DFT results

According to r²SCAN+rVV10, SrNa2Br2Cl2 (C2/m, no. 12) has a volume of 29 Å³ per atom. At the r2SCAN level, Hf4Fe4Si7 (I4/mmm) shows a volume of 14 Å³ per atom. At the r2SCAN level, OsTbB4 (Pbam, no. 55) shows a volume of 10 Å³ per atom. According to r2SCAN, cubic Laves phase Co2Hf has a volume of 14 Å³ per atom. Experiment gives it a volume of 13.68 Å³/atom (diffraction). At the r²SCAN+rVV10 level, ZrIn2F6 (P-3m1, no. 164) shows a volume of 20 Å³ per atom. At the r2SCAN level, Ti2MoCu (P4/mmm) shows a volume of 15 Å³ per atom. At the r²SCAN+rVV10 level, BiSnInLa (Pmmm, no. 47) shows a volume of 28 Å³ per atom. According to r2SCAN, Nb3Rh2Au (P4/mmm) has a volume of 16 Å³ per atom. According to r2SCAN, Zn3NiSc2 (R-3m, no. 166) has a volume of 16 Å³ per atom. At the r2SCAN level, Mg5YSr4 (P4/mmm, no. 123) shows a volume of 35 Å³ per atom. At the r²SCAN+U level, Rb3CoF6 (C2/m) shows a volume of 18 Å³ per atom. At the r2SCAN level, Mo5Rh4Pd (P4/mmm) shows a volume of 15 Å³ per atom. According to r²SCAN+rVV10, HgGe2I4 (R-3m, no. 166) has a volume of 36 Å³ per atom. According to r2SCAN, Cu6Zn3Al (P21/m) has a volume of 12 Å³ per atom. At the r2SCAN level, PdSr2Si2 (C2/m, no. 12) shows a volume of 25 Å³ per atom. At the r2SCAN level, GaPtNb14 (Cmmm, no. 65) shows a volume of 18 Å³ per atom. At the r2SCAN level, indium(III) sulfide (R-3, no. 148) shows a volume of 23 Å³ per atom. In the lab, In2S3 (R-3c) shows a volume of 21.83 Å³/atom (diffraction). According to r2SCAN, Ti6O (Cmmm) has a volume of 15 Å³ per atom. When Ti6O (P-31m) is measured, the volume is 15.43 Å³/atom (diffraction). At the r²SCAN+rVV10 level, RhKRb2Cl6 (P-3m1, no. 164) shows a volume of 31 Å³ per atom. According to r2SCAN, CeHTe (P6_3/mmc, no. 194) has a volume of 22 Å³ per atom. According to r2SCAN, YPd2Ga4 (Pnma) has a volume of 17 Å³ per atom. At the r2SCAN level, CuFeCrTe4 (P4122) shows a volume of 25 Å³ per atom. According to r²SCAN+rVV10, Cu2Fr2Cl5 (Imma, no. 74) has a volume of 28 Å³ per atom. According to r²SCAN+rVV10, SnN2S2 (C2/m, no. 12) has a volume of 22 Å³ per atom.